DFT results

Q: What does anisotropic Eliashberg theory in r2SCAN give for ordered Hf0.5Ti0.5N (space group R-3m)?
A: The anisotropic Eliashberg Tc (r2SCAN) is 11.4 K.

Task: estimate the Boltzmann equation in PET-MAD, on a structure that the potential relaxed and DFT didn't result for HgCaSi (space group F-43m) (temperature: 300).
Answer: MLIP-BTE fraction of phonon thermal conductivity arising from intermode tunneling at 300 K 8.42 %, relative contribution of four-phonon processes to the scattering of heat-carrying modes at 300 K, from the Boltzmann transport equation with a machine-learned potential 53.7 %, phonon mean free path at 50% cumulative lattice thermal conductivity at 300 K (BTE, machine-learning potential) 4.9 nm, κ_lat (a axis, 300 K, MLIP-BTE) 0.95 W/(m K), MLIP-based phonon thermal conductivity in the b direction at 300 K from Boltzmann transport theory 0.95 W/(m K) and MLIP-based BTE lattice thermal conductivity along c at 300 K 0.95 W/(m K)

Task: estimate the r2SCAN result for VO5P (space group C2).
Answer: average volume per atom 11.4 Å³ per atom
Experiment gives VO5P (Pnma) a volume of 11.87 Å³/atom (diffraction).

Q: What does r2SCAN+rVV10 give for NbTl3Se4 (space group I-43m)?
A: The E_form is -0.68 eV atom⁻¹.

Q: What does r2SCAN+rVV10 give for Zr2Te3 (space group R-3)?
A: The plasma frequency ωp along a is 3.01 eV, the plasma frequency for light polarized along b is 3.01 eV, the unscreened plasma frequency along c is 0.82 eV and the largest plasma energy ħω_p along any direction is 3.01 eV.

Q: What does r2SCAN give for Cu2In6O5Br5 (space group Pmmn)?
A: The E_form is -1.20 eV atom⁻¹.

Q: What does r2SCAN give for Na2Ga11O17 (space group R-3m)?
A: The optical transmission window width above the lowest-energy plasmon is 4.21 eV, the spectral width of the hyperbolic region is 0.00 eV, the C* is 12, the L* value is 21, the a* (+ red, − green) is -3 and the b* color value (+ yellow, − blue) is -12.

Q: What does r2SCAN+rVV10 give for the Zn2SiSe4(100) surface (space group I-42m)?
A: The surface energy is 0.52 J/m2.